First-principles data

At the r²SCAN level, monoclinic La₄Pd₅Cu₂ (P2/m) shows an E_f of -0.69 eV per atom.
At the r2SCAN0 level, BiF3 (P321) (no spin) shows an E_f of -2.60 eV per atom. As measured, BiF3 (phase not stated) has a formation enthalpy of -900 kJ/mol (298 K).
At the r²SCAN level, tetragonal Ti₃Si (P4₂/n) shows an E_f of -0.53 eV per atom.
At the r²SCAN level, hexagonal SrLa₂₃Al₇₂ (P-6m2) shows an E_f of -0.47 eV per atom.
According to r2SCAN+rVV10, tetragonal LiPdSn₄ (I4/mcm) has an E_f of -0.27 eV per atom.
At the r²SCAN level, Cr3Rh7 (C2/m) shows an E_f of -0.14 eV per atom.
At the r2SCAN+U level, monoclinic MgV₃O₈ (P2₁/c) shows an E_f of -2.52 eV per atom.
At the r²SCAN level, rhombohedral Sc₈CS₄ (R-3m) shows an E_f of -1.45 eV per atom.
At the r2SCAN+rVV10 level, hexagonal ZrSb (P6₃/mmc) shows an E_f of -0.81 eV per atom.
At the r2SCANh level, Tl2Cu2SnTe4 (Fmm2) shows an E_f of -0.27 eV per atom.
At the r²SCAN level, cubic FeCo₇ (Fm-3m) shows an E_f of -0.01 eV per atom.
At the HSE06 level, Y₂MgSe₄ spinel shows an E_f of -1.94 eV per atom.
At the r²SCAN level, hexagonal Lu₅Si₃C (P6₃/mcm) shows an E_f of -0.72 eV per atom.
According to r2SCAN+rVV10, rhombohedral ZnInAsS (R3m) has an E_f of -0.55 eV per atom.
At the r²SCAN level, triclinic BaCaGdBiO₆ (P-1) shows an E_f of -2.59 eV per atom.
At the r²SCAN level, triclinic Ba₄ZrN₄ (P-1) shows an E_f of -1.01 eV per atom.
At the r²SCAN level, orthorhombic Ni₅Si₂ (Cccm) shows an E_f of -0.43 eV per atom. In experiments on Ni5Si2 (P321), the formation enthalpy is -302 kJ/mol (298 K).
At the r2SCAN+rVV10 level, rhombohedral ScBr (scandium monobromide) (R-3m) shows an E_f of -1.33 eV per atom.
At the r2SCANh level, triclinic CaMg₈Hg₃S₁₂ (P1) shows an E_f of -1.35 eV per atom.
According to r2SCAN+U, O3-NaCrO2 (R-3m) has an E_f of -2.27 eV per atom. Experimentally, NaCrO2 (R-3m) has a formation enthalpy of -876.5 kJ/mol (hexagonal, 298 K).
At the r²SCAN level, tetragonal PbTiO3 (P4mm) shows an E_f of -2.55 eV per atom. In the lab, it shows a formation enthalpy of -1191 kJ/mol (single crystal, 298 K, Knudsen effusion mass spectrometry with DSC heat capacities).
According to r²SCAN, monoclinic Li₄RhIn (P2₁/m) has an E_f of -0.26 eV per atom.
According to HSE06, trigonal Sr₆N₃Cl₂F (P-3m1) has an E_f of -1.61 eV per atom.
According to r²SCAN, orthorhombic HoTaN₂ (Pnma) has an E_f of -1.68 eV per atom.